formula  space group  case  theory  remark  volume per atom [Å^3/atom]  measured
tetragonal Y2MnPt3Si4  P-4m2  -  SevenNet-0 (machine-learned potential)  -  17.0  -
trigonal Li3AcAs2  P-3m1  -  MS0  -  20.0  -
TaMnPd6  P4/mmm  -  HSE06  -  15.1  -
tetragonal NbPbAs  P4/nmm  -  vdW-DF3-opt1  -  21.1  -
monoclinic Ti6C3S2  C2/m  biaxial ε_∥ = +1%, (100) plane  HSEsol  -  12.8  -
Sr2Co2In  Immm  no spin  r²SCAN+rVV10  -  22.8  -
rhombohedral Zn7S2Se2Te3  R3m  -  r2SCAN  -  24.2  -
orthorhombic Ca2SnO4  Pbam  biaxial ε_∥ = +1.5%, (010) plane  r2SCAN  -  13.3  unstrained Ca2SnO4 (Pbam): volume = 13.02 Å³/atom (diffraction)
trigonal Ag2TiF6  P-31m  -  PBEsol  -  14.3  -
monoclinic CuAgGa2S3Te  Cm  -  PBEsol  doubtful: two programs disagree under PBEsol  21.4  -
orthorhombic CdGa3  Cmmm  -  PBEsol  doubtful: it relaxed to a cell whose proportions differ from the given one's by over 8%  18.7  -
Mn2Fe2Ni3  R3m  -  PBEsol  -  10.3  -
tetragonal Na5HCl4  I4/mmm  -  PET-MAD-S 1.6 (machine-learned potential)  -  21.0  -
rhombohedral Mg2Zn5S7  R3m  -  HSE06  -  20.7  -
V5Co  Cmmm  -  PBEsol  -  12.3  -
Sr2Cd2As3  C2/m  -  SevenNet-l3i5 (machine-learned potential)  -  27.1  -
orthorhombic Y2ScGaN4  Pmmm  -  PBEsol  -  12.6  -
rhombohedral B5PAs4  R3m  -  SCAN  -  13.2  -
rock-salt CdTe  -  biaxial ε_∥ = +1.5%, (111) plane  PET-MAD-S 1.6 (machine-learned potential)  -  28.7  unstrained CdTe (F-43m): volume = 34.01 Å³/atom (diffraction)
orthorhombic TiNbSi4  F222  -3.6% [010] uniaxial strain  PBEsol  -  13.7  -
orthorhombic CaSi2O5  Cmcm  -  MACE-MPA-0+D3(BJ) (machine-learned potential)  -  12.7  CaSi2O5 (C2/c): volume = 10.00 Å³/atom (diffraction)
tetragonal Rb4SnPb3Br12  I4/m  -  r2SCAN  -  38.9  -
paramontroseite VO2  Pnma  biaxial ε_∥ = -2.4%, (010) plane  r2SCAN  -  10.1  unstrained VO2 (Pnma): volume = 11.21 Å³/atom (diffraction)
hexagonal ZrScZn4  P63mc  -  PBEsol  -  16.1  -